Simulation summary

When an arsenic atom occupying a selenium lattice site (next to 3 Zr) in SrZrSe₃ [Pnma, no. 62] (site fraction 1/24) is calculated with DFT (r2SCAN), the unit-cell parameter a is 8.950 Å, the lattice parameter b is 3.990 Å, the c lattice constant is 14.63 Å, the ⟨dNN⟩ (dopant site, 3-fold coordination) is 2.673 Å and the relative change in volume per atom is -0.452 %.

When V₄Pd₅ [I4/mmm, no. 139] is calculated with MEAM (force field), the bulk modulus is 196 GPa.

We ran DFT (r2SCAN) on LaYRuPd (110) [F4̄3m, no. 216] (7.4 Å thick) and found that its DOS near EF (about ±0.2 eV) is 0.550 states/eV per atom.

We ran DFT (r2SCAN) on a tellurium atom occupying a sulfur lattice site (site 1 of 3) in 6H-ZnS (site fraction 1/24) and found that its unit-cell parameter a is 3.831 Å, its c lattice constant is 18.79 Å, its ⟨dNN⟩ (dopant site, 4-fold coordination) is 2.544 Å and its relative change in volume per atom is 1.717 %.

We ran DFT-PBEsol on a chromium atom occupying a silicon lattice site in orthorhombic BaSiO₃ (site fraction 1/8) and found that its energy of substitution is 3.46 eV.

We ran r2SCAN+rVV10 on GaAl3PSb3 [R3m] and found that its calculated Eg is 0.00 eV.

We ran hybrid DFT (HSE06) on ZnAs₂ (001) [P4₃2₁2, no. 96] (4.8 Å thick) and found that its calculated min. direct gap is 2.320 eV. Experimentally, bulk ZnAs2 (monoclinic, P21/c) has a band gap of 1.05 eV (exciton optical spectroscopy).

When LaCo2Ga5 [Immm] is calculated with DFT-PBEsol (remark: without LO-TO splitting), the highest optical phonon frequency at Γ is 337 cm-1.

We ran DFT-PBEsol on a neutral indium-site vacancy (4-fold site) in Ba₂Ag₃In₆ [P31m, no. 157] (33-atom supercell, elemental reference states) and found that its defect formation energy is 1.23 eV.

When Sc₂ZrPd₃ [P4/mmm, no. 123] is calculated with EV93, the DOS near EF (about ±0.2 eV) is 0.880 states/eV per atom.

We ran DFT (r2SCAN) on a neutral silicon-site vacancy (site 2 of 3) in Zr₂Pt₃PdSi₄ [P4̄m2, no. 115] (40-atom supercell, elemental reference states) and found that its defect formation energy is 1.57 eV.

We ran DFT-PBEsol on the (001) surface of MgAu8Al2 [C2/m] (12.4 Å film) and found that its DOS near EF (about ±0.2 eV) is 0.271 states/eV per atom.